First-principles data

Ti [P6/mmm], at 3 GPa
functional: DFT (PBEsol)
Fermi-surface average of vF: 2.430 10⁵ m/s
Hill shear modulus: 66.26 GPa
aggregate Young's modulus Y (VRH): 169.9 GPa
C11: 218.7 GPa
C12: 96.21 GPa
C13: 66.00 GPa
experiment: Ti (P6/mmm) at ambient pressure: shear modulus = 60 GPa (polycrystal, resonant ultrasound), Young's modulus = 152 GPa (polycrystal, resonant ultrasound), C11 = 178.9 GPa (300 K, measured polycrystal stiffness), C12 = 90.2 GPa (300 K, measured polycrystal stiffness), C13 = 60.8 GPa (300 K, measured polycrystal stiffness)

CdAg [#221]
functional: r2SCAN meta-GGA
remark: doubtful
Fermi-surface average of vF: 15.12 10⁵ m/s

NaPb3 [Pm-3m]
functional: DFT-LDA
remark: doubtful
Fermi-surface average of vF: 5.967 10⁵ m/s

β-CoAl, +2.25% strain applied along the [110] axis
functional: r2SCAN meta-GGA
remark: doubtful
Fermi-surface average of vF: 2.870 10⁵ m/s

D022 VAl3 [I4/mmm], +4.5% uniaxial strain along [110], other dimensions held
functional: r2SCAN meta-GGA
Fermi-surface average of vF: 2.170 10⁵ m/s
elastic strain energy: 25.85 meV per atom
uniaxial normal stress (compression negative): 11.91 GPa

Ag
functional: DFT (PBEsol)
Fermi-surface average of vF: 14.12 10⁵ m/s
unscreened plasma energy averaged over polarisation directions: 9.216 eV
orientation-averaged ρλ product: 8.323 10⁻¹⁶ Ω m²
experiment: plasma energy = 9.1 eV (Drude, interband term separate)

hexagonal close-packed Zn, biaxial ε∥ = +1.2%, (0001) plane
functional: r2SCAN meta-GGA
Fermi-surface average of vF: 13.91 10⁵ m/s
unscreened plasma energy averaged over polarisation directions: 9.093 eV
ab-plane unscreened plasma frequency: 7.850 eV
ωp ∥ c: 11.17 eV
orientation-averaged ρλ product: 9.500 10⁻¹⁶ Ω m²
ρ0λ within the basal plane: 11.83 10⁻¹⁶ Ω m²
experiment: unstrained Zn (P63/mmc): plasma energy = 10 eV

epsilon-TiH2 [#139]
functional: r2SCAN meta-GGA
remark: doubtful
Fermi-surface average of vF: 2.749 10⁵ m/s

NiAs-type TiAs [#194]
functional: DFT (PBE)
remark: doubtful
Fermi-surface average of vF: 2.730 10⁵ m/s

TaMo [#221]
functional: DFT (PBEsol)
remark: doubtful
Fermi-surface average of vF: 8.113 10⁵ m/s

L12 PdCu3 [Pm-3m], +1.6% biaxial strain in the (001) plane
functional: WC
remark: doubtful
Fermi-surface average of vF: 7.010 10⁵ m/s

hcp La [P63/mmc], at 8 GPa
functional: DFT (PBE)
Fermi-surface average of vF: 4.047 10⁵ m/s